DFT results

According to PET-OMat-S (machine-learned potential), ordered ZnS0.5Te0.25Se0.25 in P-4m2, tetragonal has a volume of 23.2 Å³/atom. According to DFT-r2SCAN, TiBi2AlO6 in R-3, rhombohedral (-1.2% biaxial strain in the (0001) plane) has a density of states within about 0.2 eV of the Fermi level of 0.352 states/eV per atom. At the DFT-r2SCAN level, ordered NbS0.5Se1.5 in P-6m2, hexagonal (+0.5% biaxial strain in the (0001) plane) (remark: doubtful) shows a density of states within about 0.4 eV of the Fermi level of 0.693 states/eV per atom. At the PET-OMAD-S (machine-learned potential) level, ZrSi5N8 in I-4, tetragonal (remark: without LO-TO splitting) shows a highest zone-center phonon of 952 cm-1. According to DFT-PBEsol, CdMn2GeO6 in P-3m1, trigonal (on the lattice of CdMn2SiO6) has a theoretical band gap of 0.00 eV. According to DFT-PBE, ZrTi3NbN5 in I4mm, tetragonal (+3% biaxial strain in the (001) plane, other dimensions held) has a mean distance to the nearest neighbour of 2.128 Å, a shortest distance from Ti to its first shell of neighbours of 2.066 Å and a longest distance from Ti to its first shell of neighbours of 2.253 Å. According to DFT-PBEsol, HfO2 in P42/nmc (+2% biaxial strain in the (001) plane) has a volume of 11.1 Å³/atom. When unstrained HfO2 (P21/c) is measured, the volume is 11.53 Å³/atom (diffraction). At the DFT (LDA) level, Si2GeC in P3m1, trigonal shows a formation energy of 0.34 eV/atom. At the PBE+D3 level, Li2O in Fm-3m (+1.2% biaxial strain in the (110) plane) shows an energy relative to the unstrained cell of 1.567 meV/atom and a mean in-plane stress, positive in tension of 2.146 GPa. At the DFT (LDA) level, Zr4Co7Ge6 in Im-3m, cubic shows a density of states within about 0.4 eV of the Fermi level of 0.545 states/eV per atom. According to PET-OMAD-S+D3(BJ) (machine-learned potential), InGa3Al2N6 in P3m1, trigonal (-1.5% biaxial strain in the (0001) plane) has a volume of 11.3 Å³/atom. According to DFT-PBEsol, TiSi2O6 in C2, monoclinic (-2% uniaxial strain along [010]) (remark: doubtful) has an electron effective mass of 6.81 m_e. At the DFT (LDA) level, L12 La3In in Pm-3m shows a bulk modulus of 46 GPa. According to PET-MAD-S 1.6 (machine-learned potential), Zr4Nb3N7 in C2/m, monoclinic has a shear modulus (Hill average) of 112.7 GPa, a Young's modulus (Hill average) of 290.4 GPa, a Poisson's ratio (Hill average) of 0.288, a longitudinal speed of sound in a polycrystal of 7.079 km/s, a transverse speed of sound in a polycrystal of 3.863 km/s and an elastic Debye temperature of 565.9 K. According to DFT (LDA), cubic Ni4N (+0.5% biaxial strain in the (110) plane) has a magnetic moment of 0.22 μB/atom. At the GFN1-xTB (tight binding) level, WS2 in P63/mmc (+1.5% biaxial strain in the (0001) plane) shows a volume of 17.5 Å³/atom. Measurements on unstrained WS2 (P63/mmc) find a volume of 17.68 Å³/atom (diffraction).